According to r2SCAN, PdPt2NiSi4 (space group Pm) (+4.5% [001]/[100] shear strain) has a mean distance to the nearest neighbour of 2.347 Å, a shortest distance from Pd to its first shell of neighbours of 2.311 Å and a longest distance from Pd to its first shell of neighbours of 2.870 Å.
At the PBE level, Co7P5As2 (space group Cmc21) shows a volume of 13 Å³/atom.
At the vdW-DF-cx level, beta-GaSe (space group P63/mmc) (+1.6% biaxial strain in the (0001) plane) shows a volume of 25 Å³/atom. When unstrained GaSe (P63/mmc) is measured, the volume is 24.24 Å³/atom (diffraction).
At the PBEsol level, AuGa2 (space group P-3m1) shows a formation energy of -0.1 eV/atom.
According to GW (G₀W₀@PBEsol), ZrTi3O8 (space group P-4m2) (-3.6% equibiaxial strain in (110), other strain components zero) has a calculated band gap of 3.7 eV.
According to r2SCAN, CoNi4Cu5 (space group P-6m2) (remark: doubtful) has a density of states within about 0.2 eV of the Fermi level of 1.078 states/eV per atom.
At the PBEsol level, CO2 (carbon dioxide) (space group C2) (-4.5% isotropic strain within the (001) plane) shows a volume of 9 Å³/atom. As measured, unstrained CO2 (Pa-3) has a volume of 14.82 Å³/atom (150 K, diffraction).
At the PBE level, Al5As3Sb2 (space group R3m) shows a formation energy of -0.3 eV/atom.
According to PET-OMat-S (machine-learned potential), CoPdSi (space group F-43m) has a lowest optical phonon at the zone centre (negative if imaginary) of 229.0 cm⁻¹.
At the HSE06 level, Cd2SSe (space group P3m1) shows a calculated band gap of 1.8 eV.
According to WC, MnP-type platinum silicide has a density of states within about 0.2 eV of the Fermi level of 0.231 states/eV per atom.
According to PET-MAD-S 1.6 (machine-learned potential), monoclinic hafnia (space group P21/c) has an energy relative to the Pca21 structure of -21.95 meV/atom.
At the rVV10 level, rhombohedral CrCl3 (space group R-3) shows a net magnetic moment of 0.8 μB/atom. Experiment gives it a saturation moment per atom of 0.75 μB (rhombohedral low-temperature phase, in a saturating field, 2 K, magnetization).
According to PET-MAD-S 1.6 (machine-learned potential), Mg3Hg3Se2Te4 (space group P3m1) has an elastic constant C44 of 12.12 GPa, a Poisson's ratio (Hill average) of 0.351, a longitudinal speed of sound in a polycrystal of 3.204 km/s, a transverse speed of sound in a polycrystal of 1.535 km/s and an elastic Debye temperature of 161.5 K.
According to PBE+D3(BJ), InGa3Te4 (space group P3m1) (-1% isotropic strain within the (0001) plane) has a volume of 31 Å³/atom.
According to PBE0@PBE, YNbN2S (space group P-6m2) (uniaxial [0001] strain of -0.5%) has a calculated smallest direct gap of 2.145 eV.
At the PBEsol level, bcc iron shows a volume of 11 Å³/atom. Measurements on it find a volume of 11.73 Å³/atom (diffraction).
According to GFN1-xTB (tight binding), TiO2 (titanium dioxide) (space group P3121) has a calculated smallest direct gap of 3.199 eV. Experimentally, TiO2 (anatase, I41/amd) has a smallest direct gap of 3.98 eV (experiment quoted from earlier work).
At the PW91 level, Cs2PbSiO4 (space group P-3m1) shows a density of states within about 0.2 eV of the Fermi level of 0.553 states/eV per atom.
According to HSE06, a sheet of BiScSTe2 (+3% biaxial strain in its plane) (remark: doubtful) has an electron affinity of 5.2 eV.
At the HSE06 level, Sr2CuTeO6 (strontium copper tellurate) (space group I4/m) shows a net magnetic moment of 0.1 μB/atom.
At the vdW-DF-cx level, S (sulfur) (space group Cmmm) shows a volume of 17 Å³/atom. When S (Fddd) is measured, the volume is 25.52 Å³/atom (diffraction).
At the GW (G₀W₀@PBE) level, half-Heusler TiCoSb (space group F-43m) (+1.2% uniaxial strain along [110]) shows a calculated smallest direct gap of 2.003 eV.
At the r2SCAN level, InCuO (space group Cmme) shows a lattice constant a of 5.875 Å, a lattice constant b of 8.306 Å, a lattice constant c of 4.382 Å, a density of 6.037 g/cm³ and a mean distance to the nearest neighbour of 1.999 Å.
At the revTPSS level, In4NP2Sb (space group P-4m2) (remark: doubtful) shows a density of states within about 0.2 eV of the Fermi level of 0.073 states/eV per atom.
At the LDA level, MoSeTe (space group P-3m1) shows a calculated band gap of 0.3 eV.
At the LDA level, Ag7Cd (space group Cmmm) (-2% biaxial strain in the (010) plane) (remark: doubtful) shows an energy relative to the unstrained cell of 5.367 meV/atom.
At the PBEsol level, Pb2SSe (space group R-3m) (+0.5% isotropic strain within the (0001) plane) shows an energy relative to the unstrained cell of 0.303 meV/atom and a mean in-plane stress, positive in tension of 0.386 GPa.
At the rev-vdW-DF2 level, HgGeSb2Te5 (space group P3m1) shows a volume of 30 Å³/atom.
At the HSE06@PBE level, LiICl2 (space group R-3m) (at 1.5 GPa) shows a calculated smallest direct gap of 2.915 eV.
According to PBEsol, anatase-type zirconium dioxide has a static dielectric constant of 16. Measurements on ZrO2 (phase not stated) find a static permittivity of 25 (approximate value).
According to PBEsol, HfZrCN (space group P2/m) (-1.5% [001] uniaxial strain, lateral dimensions fixed) has a calculated band gap of 0.0 eV.